Calculated properties

Ni5VO8 [F-43m] by r2SCAN+U => formation energy -1.46 eV per atom
BaPd2Sb2 [I4/mmm], spin-restricted by r2SCAN => volume 25.0 Å³ per atom
KCuSe [P6_3/mmc] by r2SCAN+rVV10 => net magnetic moment 0.00 μB per atom
Ni6Fe3Se4S4 [R3m] by PBE => largest atomic moment 1.83 μB, magnetisation 0.18 T
lithium fluoride, gap: HSE06 by the Bethe-Salpeter equation (on r2SCAN's bands) => binding energy of the lowest singlet exciton by the Bethe-Salpeter equation 2.348 eV, height of the first bright exciton above the lowest singlet 0.000 meV, separation of the lowest singlet from the first that isn't dark 0.000 meV, total oscillator strength of the first bright exciton 29.82 per nm³, best-polarised oscillator strength of the first bright exciton 29.8 per nm³, height of the lowest singlet exciton above the lowest triplet 398.9 meV [measured: exciton binding = 1.6 eV (an estimate from experimental data aided by calculation)]
Rb3AuSn4 [Pmmn] by r2SCAN => volume 39.8 Å³ per atom
thallium monofluoride [I4_1/amd] by r2SCAN => net magnetic moment 0.00 μB per atom
TiAs2SeS4 [C2] by vdW-DF-cx => calculated band gap 0.18 eV
NaVWO6 [Cm] by r2SCAN => formation energy -2.40 eV per atom
Cs3Ag2AuBi2 [C2/m] by r2SCAN+rVV10 => density 6.89 g/cm³, energy above competing phases 26 meV/atom, cohesive energy 2.57 eV/atom
Ag2SnTe2 [R-3m] by r2SCAN+rVV10 => calculated band gap 0.35 eV
Ni2TiSn [Fm-3m], double counting: fixed, kelvin: 600 by PBEsol+DMFT at 600 K with a fixed double counting => magnetic ions' share of the states at the poorer edge of the gap by DMFT, taken as 0 if there is no gap or a wide band sets it 0.0 %
Sn3(PO4)Br3 [R3] by r2SCAN+rVV10 => shear modulus 11 GPa, Young's modulus 28 GPa
NaOsB2O6 [Pmn2_1] by the learned potential PET-MAD, at its own relaxed structure and not DFT's => volume in a learned potential, at its own relaxed structure 12.43 Å³ per atom, formation energy in a learned potential, at its own relaxed structures -1.964 eV per atom, energy above rivals in a learned potential, at its own relaxed structures 78 meV per atom
lithium metatitanate [C2/m] by r2SCAN, with polar phonons by Feynman's polaron => mass of the electrons' large polaron 3.401 mₑ
Cs2SrF4 [I4/mmm] by r2SCAN0 => formation energy -3.48 eV per atom
caesium hexafluoroarsenate [R-3], start: r²SCAN by GW (G0W0@r2SCAN) => calculated band gap 11.30 eV
RbNaTe [P6_3/mmc] by HSE06 => calculated band gap 2.54 eV
Li2TiSiO5 [P-1] by r2SCAN => shear modulus 47 GPa, Young's modulus 118 GPa
GdOI [P4/nmm] by r2SCAN+rVV10 => density 6.90 g/cm³, energy above competing phases -192 meV/atom, cohesive energy 5.86 eV/atom
YRhGa [Pnma] by PBE => density 7.55 g/cm³, energy above competing phases -64 meV/atom, cohesive energy 5.06 eV/atom, states at Fermi level 0.62 per eV per atom
Cs3H2 [R32] by r2SCAN => calculated least direct gap 0.34 eV
GdScWO6 [P321] by r2SCAN+U => calculated band gap 3.44 eV
RbBaNiO3 [Cmce] by r2SCAN+U => formation energy -1.81 eV per atom
LaMgAg2 [R-3m] by r2SCAN => formation energy -0.27 eV per atom
LiV2O4 [Imma] by r2SCAN+U => largest atomic moment 1.42 μB, magnetisation 0.00 T, lead of parallel spins over the best other order -3 meV per magnetic atom
CsBF4 [Pnma] by PBEsol => volume 17.8 Å³ per atom [measured: volume = 18.14 Å³/atom (diffraction)]
Ra4CrSe5 [P4/nmm] by r2SCAN+rVV10 => formation energy -1.94 eV per atom
BeCN2 [Cm] by r2SCAN+rVV10 => rise of pressure for each kelvin at fixed volume and 300 K by r2SCAN 2.17 MPa/K
VP2O6 [I-42d] by r2SCAN+U => density 2.61 g/cm³
KPdBr3 [Pnma] by r2SCAN => density 4.62 g/cm³, energy above competing phases 28 meV/atom, cohesive energy 2.83 eV/atom, states at Fermi level 0.27 per eV per atom
delafossite CuRhO2 [R-3m] by r2SCAN+rVV10 => net magnetic moment 0.00 μB per atom